Simulation summary

* CaZn2Sb2 [P-3m1]: optB86b-vdW DOS within ~0.2 eV of E_F 0.046 states/eV per atom
* antiperovskite MgCNi3, under an applied pressure of 6 GPa: DFT (PBE) DOS within ~0.2 eV of E_F 0.881 states/eV per atom
* L21 GaNi2Hf: DFT (LDA) DOS within ~0.2 eV of E_F 0.685 states/eV per atom, average Fermi velocity 3.656 10⁵ m/s
* D022 Pd3Nb [#139]: DFT (PBE) DOS within ~0.2 eV of E_F 0.468 states/eV per atom, average Fermi velocity 4.579 10⁵ m/s
* Nb2CSn MAX phase [P63/mmc]: PW91 DOS within ~0.2 eV of E_F 0.452 states/eV per atom
* rock-salt LaP: DFT (PBE) DOS within ~0.2 eV of E_F 0.103 states/eV per atom
* trigonal Nb2ZrC3 [#164]: DFT (r2SCAN) DOS within ~0.2 eV of E_F 0.292 states/eV per atom, ħω_p (directional average) 5.387 eV, unscreened plasma energy in the basal plane 5.532 eV, c-axis Drude plasma frequency 5.084 eV, direction-averaged resistivity scaling figure of merit (ρ_0λ) 12.11 10⁻¹⁶ Ω m², basal-plane resistivity scaling figure of merit (ρ_0λ) 11.58 10⁻¹⁶ Ω m²
* tetragonal HfTaC2 [#123], with the lattice vectors of TaNbC2: DFT (LDA) DOS within ~0.2 eV of E_F 0.256 states/eV per atom, average Fermi velocity 8.015 10⁵ m/s, shear modulus (VRH average) 259.4 GPa, Hill Young's modulus E_H 635.1 GPa, elastic tensor component C11 706.9 GPa, elastic tensor component C12 299.3 GPa; vs measured: unstrained HfTaC2 (alloy, Fm-3m): Young's modulus = 559.3 GPa
* tetragonal CuRuMo2 [#99]: DFT (PBE) DOS within ~0.2 eV of E_F 1.041 states/eV per atom, average Fermi velocity 2.528 10⁵ m/s
* γ-TiAl [P4/mmm]: DFT (PBEsol) DOS within ~0.2 eV of E_F 0.898 states/eV per atom, average Fermi velocity 3.723 10⁵ m/s, ħω_p (directional average) 4.926 eV, unscreened plasma energy in the basal plane 5.097 eV, c-axis Drude plasma frequency 4.566 eV, direction-averaged resistivity scaling figure of merit (ρ_0λ) 8.636 10⁻¹⁶ Ω m²
* fluorite-type LaH2: PW91 DOS within ~0.2 eV of E_F 0.321 states/eV per atom, average Fermi velocity 5.039 10⁵ m/s
* tetragonal NiZr2 [#140]: WC DOS within ~0.2 eV of E_F 1.017 states/eV per atom
* hexagonal Ga2Y [#191]: DFT (LDA) DOS within ~0.2 eV of E_F 0.444 states/eV per atom, average Fermi velocity 5.989 10⁵ m/s
* Cr3Si-type PtTi3: DFT (PBEsol) DOS within ~0.2 eV of E_F 1.188 states/eV per atom
* rhombohedral ordered GaP0.5Sb0.5 [#166], with the lattice vectors of In2PSb: DFT (PBEsol) DOS within ~0.2 eV of E_F 0.530 states/eV per atom, average Fermi velocity 7.858 10⁵ m/s, ħω_p (directional average) 6.678 eV, unscreened plasma energy in the basal plane 6.893 eV, c-axis Drude plasma frequency 6.225 eV, direction-averaged resistivity scaling figure of merit (ρ_0λ) 10.45 10⁻¹⁶ Ω m²
* fcc Cu, under an applied pressure of 3 GPa: DFT (PBE) DOS within ~0.2 eV of E_F 0.295 states/eV per atom, average Fermi velocity 10.96 10⁵ m/s, ħω_p (directional average) 9.161 eV, direction-averaged resistivity scaling figure of merit (ρ_0λ) 6.454 10⁻¹⁶ Ω m²; vs measured: Cu (Fm-3m) at ambient pressure: plasma energy = 9.3 eV (optical constants)